Computed values

Mg3ZnO4 in Pm-3m, +2.4% uniaxial strain along [111], other dimensions held / DFT-PBEsol / static ε_r 14.0
Ba2ZrSnO6 in P4/mmm, +1.2% biaxial strain in the (110) plane / DFT-PBEsol / static ε_r 34.3
ZnSn3O4 in I4mm, -2% uniaxial strain along [001] / PBE+D3(BJ) / static ε_r 17.1
Cs2PbF6 in Fm-3m / DFT-PBE / static ε_r 8.4
SnSi3C4 in P3m1 / DFT-PBE / static ε_r 11.4
wurtzite CdS in P6_3mc, +2% uniaxial strain along [11-20], other dimensions held / DFT-PBEsol (remark: doubtful) / static ε_r 9.9 [measured: unstrained CdS (P63mc): static permittivity = 8.9 (300 K)]
rock-salt NaI / DFT-PBEsol / static ε_r 7.3 [measured: static permittivity = 7.28 (293 K)]
Al3PAs2 in P3m1, +1.2% biaxial strain in the (0001) plane / DFT-PBEsol / static ε_r 11.4